Calculated properties

| formula | symmetry | case | theory | remark | result | measured |
|---|---|---|---|---|---|---|
| Ru2Al3 | I4/mmm | - | DFT (PBEsol) | - | a-axis lattice constant 3.073 Å; length of lattice vector c 14.25 Å | - |
| indium gallium nitride InGaN2 | No. 156 | (11-20) face, 5.0 Å film | DFT (PBEsol) | - | ionization energy 5.34 eV | - |
| vanadium rhenium boride VReB4 | No. 187 | (11-20) face, 8.6 Å film | DFT (PBEsol) | - | surface formation energy 3.67 J/m2 | - |
| monazite-type SrCrO4 | - | - | DFT (PBEsol) | - | volume 14.1 Å³ per atom | volume = 14.26 Å³/atom (diffraction) |
| magnesium cadmium telluride Mg2Cd3Te5 | No. 1 | chlorine-on-tellurium substitution (Cl_Te) (site 5 of 5), 1 in 15 | DFT (PBE) | - | a-axis lattice constant 4.668 Å; lattice constant b 4.669 Å; length of lattice vector c 19.09 Å; average distance from the dopant site to its 4 nearest neighbors 2.876 Å; relative variation of the volume per atom 0.421 % | - |
| TiNb3C2N2 | P3m1 | Hf substituting for Nb (site 5 of 6), 16.7% Hf | DFT (PBE) | - | electronic density of states near the Fermi level (within about 0.4 eV) 0.558 states/eV per atom | - |
| NaCl-type MgSe(0 0 1) surface | - | 8.2 Å film | DFT (PBE) | doubtful: it includes the strain energy of another functional's geometry | surface formation energy 0.40 J/m2 | - |
| Hg2SeTe | P3m1 | (11-20) surface, 8.8 Å film | PET-OMAD-S (machine-learned potential) | - | surface formation energy 0.11 J/m2 | - |
| ruthenium nickel silicide RuNiSi4 | No. 123 | neutral missing nickel atom (v_Ni), 24-atom cell | SCAN | - | electronic density of states near the Fermi level (within about 0.4 eV) 0.368 states/eV per atom | - |
| δ-WN | P-6m2 | (11-20) surface, 10.0 Å film | DFT (PBE) | - | ⟨dNN⟩ 2.151 Å; film thickness (nucleus to nucleus) 8.460 Å; shortest nearest-neighbor distance 2.106 Å | - |
| Si3As3N(0001) surface | No. 176 | 3.8 Å film | r2SCAN meta-GGA | - | electron affinity 3.59 eV | - |
| GeSi3O8 | Immm | (010) surface, 9.0 Å film | HSE06@PBE | - | ionization energy 9.14 eV | - |